Computed values

crystal; space group; case; theory; result; lab value
Co4Fe7Ga; Cmmm, orthorhombic; -; r2SCAN meta-GGA; bulk modulus 192 GPa; -
HNa2O5PZn; P21/c, monoclinic; -; r2SCAN meta-GGA; magnetic moment 0.00 μB/atom; -
forsterite (magnesium orthosilicate); -; -; TASK; theoretical excess of the least direct gap over the band gap in TASK 0.00 eV; -
hexagonal close-packed zinc; -; spin polarization neglected; r2SCAN+rVV10; "density 7.73 g/cm³; cohesive energy 1.67 eV/atom; states at Fermi level 0.175 per eV per atom"; "Zn (P63/mmc): cohesive energy = 131 kJ/mol (heat of sublimation); Zn (hexagonal close-packed, P63/mmc): density = 7.14 g/cm³"
Ni5B3; I4/mcm; -; r2SCAN meta-GGA; "density 8.02 g/cm³; energy above competing phases 38 meV/atom; cohesive energy 5.48 eV/atom; states at Fermi level 0.45 per eV per atom"; -
O5SrV2; Pmmn, orthorhombic; -; r2SCAN+rVV10; bulk modulus 70 GPa; -
Gd3O6Y; R-3, rhombohedral; -; PBEsol ΔSCF, scaled to measurement; estimated energy of Ce³⁺'s lowest 4f-5d absorption 3.26 eV; -
CuGa3As2Te2; P-4m2; interstitial O; the study of a defect (r2SCAN+rVV10, against HSE06's band edges); "defect's formation energy in mid-gap, under the growth that favours it 1.92 eV; interstitial's formation energy in mid-gap, from its element -1.07 eV"; -